Simulation summary

Compound, Space group, System, Theory, Remark, Result, lab value
TaNi2Si2, #139, -, HSE06, -, lowest zone-center optical phonon frequency (negative if imaginary) 135.8 cm-1, -
MgHf4InN2, #187, -, LDA, doubtful: it includes the strain energy of another functional's geometry, formation energy per atom -1.29 eV per atom, -
Ca4Zn2NiRu3, #8, -, r²SCAN, -, D(E) averaged from about 0.4 eV below to about 0.4 eV above EF 0.564 states/eV per atom; highest zone-center phonon frequency of the computed cell 249.2 cm-1; enthalpy of mixing ΔH_mix from the Immm end members Ca2ZnNi2 and Ca2ZnRu2 29.55 meV per atom, -
MgHg2SSe2, #36, -, SCAN, -, effective mass of electrons 0.08 m_0, -
Ta3Mo5, #123, -, PET-MAD-S 1.6 (machine-learned potential), -, formation energy per atom -0.17 eV per atom, -
spinel CdIn2O4, #227, +2.4% isotropic strain within the (111) plane, HSE06, -, cell volume per atom 14.2 Å^3/atom, unstrained CdIn2O4 (Fd-3m): volume = 13.75 Å³/atom (diffraction)
WNbSiN, Pmm2, -, PBEsol, -, bulk modulus 252 GPa, -
spinel ZnGa2O4, #227, uniaxial [111] strain of -1.5%, PBEsol, -, lowest zone-center optical phonon frequency (negative if imaginary) 125.5 cm-1; mean high-frequency relative permittivity 4.232; static refractive index n(0) averaged over directions 2.057; optical birefringence (extraordinary minus ordinary) -0.014, "unstrained ZnGa2O4 (Fd-3m): electronic permittivity = 3.78 (single crystal, infrared ellipsometry); unstrained ZnGa2O4 (spinel, Fd-3m): refractive index = 1.936 (single crystal, at 800 nm, ellipsometry)"
IrAl5, #47, +0.8% isotropic strain within the (010) plane, r²SCAN, -, a-axis length 2.884 angstrom; unit cell dimension b 3.765 angstrom; unit-cell parameter c 8.307 angstrom; mass per unit volume 6.022 g cm⁻³; average nearest-neighbor distance 2.675 angstrom; shortest bond length from Ir to its first coordination sphere 2.699 angstrom, -
PdTeSe, #14, -, v2-sregTM, -, calculated band gap 0.00 eV, -
BePbSn2Te4, #10, -, PET-OMAD-S (machine-learned potential), without LO-TO splitting, highest-frequency Γ mode without LO–TO splitting 177 cm-1, -
RuAl2, #139, -, GAM, -, lowest zone-center optical phonon frequency (negative if imaginary) 278.6 cm-1, -